Simulation summary

Compound & Space group & System & Theory & Remark & Result & measured \\
\hline
GaFeMnAs & P21 & under biaxial strain of +2.25% in the (010) plane, other dimensions fixed & DFT (LDA) & - & N(E) within ~0.2 eV of EF 0.729 states/eV per atom; spin polarization ratio near the Fermi energy -49.26 %; maximum spin magnetic moment on a single atom 2.220 μ_B; E_strain 14.82 meV per atom; avg. in-plane stress (+ = tension) 7.550 GPa & - \\
ordered CdSe0.25Te0.75 & P3m1 & (0001)-plane biaxial strain: -1% & DFT (PBE) & - & out-of-plane strain ε⊥ for the (0001) orientation 0.775 % & - \\
Au3Mg & Pm-3m & - & SCAN & - & N(E) within ~0.2 eV of EF 0.311 states/eV per atom & - \\
Mg6ZnS7 & R-3m & -1.5% biaxial strain in the (0001) plane & DFT (PBE) & - & average volume per atom 17.3 Å³ per atom & - \\
FeNaP3O9 & P-6c2 & - & PBE+U & - & enthalpy of formation -2.54 eV atom⁻¹ & - \\
zirconium nitride chloride (ZrNCl) & - & free-standing 2D crystal, uniaxial strain of +0.75% in the sheet plane, transverse to the shortest primitive vector & SevenNet-0 (machine-learned potential) & without LO-TO splitting & ω_max(Γ) 530 cm-1 & - \\
Ti2CSn MAX phase & P63/mmc & (0001)-plane biaxial strain: +1.6% & DFT (PBE) & - & N(E) within ~0.2 eV of EF 0.462 states/eV per atom & - \\
Ge2SSe & - & sheet & hybrid DFT (HSE06) & - & theoretical lowest direct band-gap energy E_dir 1.517 eV & - \\
SrTiNi2Zn & Amm2 & +2% biaxial strain in the (001) plane, other dimensions held & optB86b-vdW & - & N(E) within ~0.2 eV of EF 0.939 states/eV per atom & - \\
HfAl2PbO6 & R32 & - & DFT (PBE) & - & enthalpy of formation -2.47 eV atom⁻¹ & - \\
tetragonal tungsten trioxide & P4/ncc & P = 2 GPa & DFT (PBEsol) & - & lattice parameter along the a axis 5.210 angstrom; lattice constant c 7.788 angstrom; ρ_calc 7.283 g/cm^3; average nearest-neighbour interatomic distance 1.835 angstrom; shortest center-to-vertex distance in the O coordination polyhedron 1.772 angstrom; distance from oxygen to the furthest atom in its first coordination sphere 1.899 angstrom & WO3 (P4/ncc) at ambient pressure: a = 5.288, c = 7.863 Å (diffraction); WO3 (monoclinic, P21/c) at ambient pressure: density 7.2 g/cm³ \\
C15 Ni2Ca & Fd-3m & - & vdW-DF-cx & - & N(E) within ~0.2 eV of EF 0.874 states/eV per atom & - \\
GeTi3O8 & C2 & - & PW91 & doubtful & electron band mass 1.29 m_0 & - \\
WZ aluminum arsenide & - & under biaxial strain of +3% in the (0001) plane, other dimensions fixed & DFT (LDA) & doubtful & static k value 12.1 & unstrained AlAs (zincblende, F-43m): static permittivity 10.06 \\
MoWTaP3 & P3m1 & - & WC & - & N(E) within ~0.2 eV of EF 0.442 states/eV per atom & - \\
cubic SrF2 & Fm-3m & - & DFT (LDA) & - & lowest zone-centre optic mode frequency (negative when imaginary) 238.6 cm-1 & - \\